Simulation summary

Calculations on fcc Cu with GGA-PBE yield an average volume per atom of 12 A^3/atom. In the lab, Cu (Fm-3m) shows a volume of 11.60 Å³/atom (diffraction).
With PET-MAD-S 1.6 (machine-learned potential), we obtain for Ti5NbN6 [C2/m] an average volume per atom of 10 A^3/atom.
With SevenNet-l3i5 (machine-learned potential), we obtain for Sc3Al2InN6 [Pmm2] an average volume per atom of 11 A^3/atom.
With GGA-PBE, we obtain for MgCd4Se5 [Cm] an average volume per atom of 29 A^3/atom.
Calculations on TiW2 [Fmmm] with SevenNet-l3i5 (machine-learned potential) yield an average volume per atom of 16 A^3/atom.
With SevenNet-l3i5 (machine-learned potential), we obtain for LuAlO3 [I4/mcm] an average volume per atom of 10 A^3/atom.
Calculations on ScGaN2 [Pmmn] with GGA-PBEsol yield an average volume per atom of 10 A^3/atom.
With rev-vdW-DF2, we obtain for wurtzite CdS [P63mc] an average volume per atom of 26 A^3/atom. As measured, it has a volume of 25.12 Å³/atom (diffraction).